According to r2SCAN, Br3FrNi in P63/mmc has a largest local magnetic moment (spin contribution) of 1.551 μB.
At the WC level, Tl incorporated on the Si sublattice in barium disilicide (BaSi2) in P4332 (sublattice concentration 1/32) (remark: doubtful: it includes the strain energy of another functional's geometry) shows a substitution energy E_sub of 0.75 eV.
At the revM06 level, triclinic copper tungstate (remark: not the ground state) shows a calculated gap between the highest occupied and lowest unoccupied levels of 5.444 eV and a largest local magnetic moment (spin contribution) of 0.810 μB. Experimentally, it has an ordered moment of 0.67 μB (triclinic cuproscheelite, for Cu).
At the PBEsol+D3(BJ) level, a Ga2MgN4Si(100) slab in I-42m (9.1 Å slab) shows an E_vac − E_VBM of 5.76 eV.
According to PET-MAD-S 1.6 (machine-learned potential), an Ir4Ru5(100) slab in I4/mmm (16.1 Å slab) has a surface energy σ of 3.09 J/m².
At the LDA level, a neutral S vacancy in Hg2SSe in I-42d (32-atom cell) shows a calculated gap between the highest occupied and lowest unoccupied levels of 0.149 eV.
At the r²SCAN+SOC level, Ba3CuIn in C2/m shows a density of states within about 0.2 eV of the Fermi energy of 0.994 states/eV per atom.
At the PET-OMat-S+D3(BJ) (machine-learned potential) level, GePdZr in Pnma shows a bulk modulus of 158 GPa.
According to r2SCAN, B2BiHf3 in P63/mmc (remark: doubtful) has a density of states within about 0.4 eV of the Fermi energy of 0.373 states/eV per atom.
At the r²SCAN+SOC level, a neutral H interstitial in Ba3Ga2 in P4/mbm (40-atom host supercell, Ba-rich regime) (remark: doubtful: it includes the strain energy of another functional's geometry) shows an E_f of -0.94 eV.
According to BEEF-vdW, a neutral Cu self-interstitial in Cu2GaHf2 in P4/mbm (30-atom supercell, referenced to the pure elements) (remark: doubtful: it includes the strain energy of another functional's geometry) has an E_f of 0.83 eV.
At the r2SCAN level, Al incorporated on the Ni sublattice (site 1 of 2) in HfNi6Ta in P-6m2 (sublattice concentration 1/18) shows a length of lattice vector a of 5.154 angstrom, a lattice constant c of 4.305 angstrom, a ⟨dNN⟩ (dopant site, 12-fold coordination) of 2.623 angstrom and a change in average atomic volume of 1.770 %.